First-principles data

zinc blende magnesium oxide by HSE → calculated min. direct gap 5.222 eV [measured: MgO (Fm-3m): band gap 7.8 eV]